Computed values

crystal; space group; system; theory; remark; result; lab value
orthorhombic MnTaO2Se2; Cmmm; -; DFT-PBEsol; -; net magnetic moment μ 0.0 Bohr magnetons per atom; -
trigonal PbHgSe2; P3m1; -; PET-MAD-S 1.6 (machine-learned potential); -; mean atomic volume 35 A^3/atom; -
TaNb2W3; C2/m; -; PET-OMat-S (machine-learned potential); -; formation energy from the elements 0.0 eV atom⁻¹; -
Ge2SSe; Pm; -; rVV10; -; mean atomic volume 24 A^3/atom; -
orthorhombic ordered Sn0.75Si0.25O2; Cmmm; +3% uniaxial strain parallel to [001]; PW91; doubtful: the gap is so narrow that the bands may be inverted; m_h* (harmonic average over directions) 1.677 m0; -
I-AuBr; I41/amd; (110) plane strained biaxially by +2%; PBE+D3(BJ); -; "total energy per atom referenced to zero strain 1.052 meV per atom; average in-plane stress (σ_xx + σ_yy)/2 (tensile > 0) 0.300 GPa"; -
anti-CdCl2-type Cs2O; R-3m; (0001) plane strained biaxially by -0.75%; revPBE+D3(BJ); -; minimum optical phonon frequency ω_min at the Γ point (imaginary modes negative) 51.58 cm-1; -
trigonal HfSi7C8; P3m1; -; DFT-PBE; -; mean atomic volume 11 A^3/atom; -
CdSnBr6; -; two-dimensional structure, at the lattice parameters of ZnSnBr6; LDA (VWN); -; theoretical energy gap 1.8 eV; -
trigonal SnHfS4; P-3m1; at the lattice parameters of SnPtS4; HSEsol; -; theoretical energy gap 1.0 eV; -
BiSbSeTe2; R3m; -; PBE+D3(BJ); -; mean atomic volume 31 A^3/atom; -
BCT-ZnO; -; -; DFT-PBE; without LO-TO splitting; ω_max(Γ) 550 cm-1; ZnO (P63mc): highest zone-centre phonon = 552 cm⁻¹ (the silent B1 mode, at 10 K, by inelastic neutron scattering, on a single crystal)
L11 NiCu; -; -; WC; doubtful; density of electronic states g(E) within roughly 0.2 eV on either side of the Fermi level 0.812 states/eV per atom; -
trigonal Te; -; external pressure of 8 GPa; r²SCAN+rVV10+SOC; doubtful; minimum optical phonon frequency ω_min at the Γ point (imaginary modes negative) 84.69 cm-1; -
tetragonal YScN2; P4/mmm; +0.8% uniaxial strain parallel to [110]; PBE0; -; theoretical energy gap 1.7 eV; -
rhombohedral Cd3Pr; R-3m; (0001) plane strained biaxially by +1%; PET-OMat-S (machine-learned potential); -; mean atomic volume 25 A^3/atom; -